Al3PAsSb (space group P3m1, no. 156) by DFT (PBEsol) => formation energy -0.32 eV per atom
4H-copper (space group P63/mmc, no. 194) by SevenNet-l3i5 (machine-learned potential) => atomic volume 11.8 Å³ per atom [experiment: Cu (Fm-3m): volume 11.81 Å³/atom (diffraction)]
Sr2BaO3 (space group P-3m1, no. 164), -1% strain applied along the [0001] axis by SevenNet-l3i5 (machine-learned potential) (remark: without LO-TO splitting) => highest phonon wavenumber at q = 0 (without LO–TO splitting) 398 cm⁻¹
I-aurous bromide, under biaxial strain of -1.5% in the (001) plane by optB88-vdW => m_h* (harmonic average over directions) 0.483 m₀, E_strain 0.950 meV per atom, direction-averaged in-plane stress σ_ip (positive for tension) -0.356 GPa